Simulation summary

When Rb2SrCl4 (space group Pbam) is calculated with r2SCAN, the volume is 34.5 Å³/atom. We ran HSE06+D3 on Ba$_{2}$CdAs$_{2}$ (space group Cmc2$_{1}$) and found that its volume is 30.8 Å³/atom. Experiment gives Ba2CdAs2 (Cmc21) a volume of 32.18 Å³/atom (150 K, diffraction). When stannite-type Cu$_{2}$HgGeTe$_{4}$ is calculated with r2SCAN+rVV10, the volume is 28.2 Å³/atom. We ran r2SCAN+rVV10 on AsS5Br (space group P1) and found that its volume is 26.6 Å³/atom. When Mg5VO6 (space group C2/m) is calculated with HSE06, the volume is 9.4 Å³/atom. When Ni$_{7}$Pd (space group Fm$\bar{3}$m) is calculated with r2SCAN, the volume is 11.2 Å³/atom. When half-Heusler TiNiSb is calculated with r2SCAN, the volume is 17.3 Å³/atom. As measured, it has a volume of 16.92 Å³/atom (diffraction). When Ba$_{3}$V$_{2}$O$_{7}$ (space group I4/mmm) is calculated with r2SCAN+U, the volume is 14.0 Å³/atom. We ran r2SCAN on ZrVSi (space group P4/nmm) and found that its volume is 16.3 Å³/atom. Experiment gives it a volume of 16.41 Å³/atom (diffraction). We ran r2SCAN on β-V$_{2}$H (space group C2/m) and found that its volume is 9.5 Å³/atom. We ran r2SCAN+rVV10 on MgMo$_{3}$S$_{4}$ (space group P$\bar{1}$) and found that its volume is 17.5 Å³/atom. We ran r2SCAN+rVV10 on InSb2Se3 (space group P-3m1) and found that its volume is 27.5 Å³/atom. We ran r2SCANh on MgB12C2 (space group Imma) and found that its volume is 7.2 Å³/atom. When La$_{2}$NiCoO$_{6}$ (space group P2$_{1}$/c) is calculated with HSE06, the volume is 11.4 Å³/atom. When LiBSe$_{2}$ (space group I$\bar{4}$2d) is calculated with r2SCAN, the volume is 17.8 Å³/atom. When NaBeAsO$_{4}$ (space group I$\bar{4}$) is calculated with r2SCAN+rVV10, the volume is 11.8 Å³/atom. We ran r2SCAN on Ga$_{4}$GeSb$_{2}$Se (space group I$\bar{4}$2m) and found that its volume is 26.3 Å³/atom. We ran r2SCAN on RaSi (space group Cmcm) and found that its volume is 34.0 Å³/atom. We ran r2SCAN+U on SrCu3Hf4O12 (space group Im-3) and found that its volume is 11.7 Å³/atom. When Ca2NiSi (space group Amm2) is calculated with r2SCAN, the volume is 23.5 Å³/atom. We ran r2SCAN on LiCdSb (space group P63mc) and found that its volume is 24.6 Å³/atom. We ran r2SCAN on Y3Ru (space group Pnma) and found that its volume is 26.9 Å³/atom. We ran r2SCAN on K$_{2}$SbF$_{5}$ (space group Cmcm) and found that its volume is 16.9 Å³/atom. In the lab, K2SbF5 (Cmcm) shows a volume of 17.45 Å³/atom (diffraction). We ran r2SCAN on NaIO$_{3}$ (space group Pnma) and found that its volume is 14.8 Å³/atom. Measurements on it find a volume of 14.94 Å³/atom (diffraction).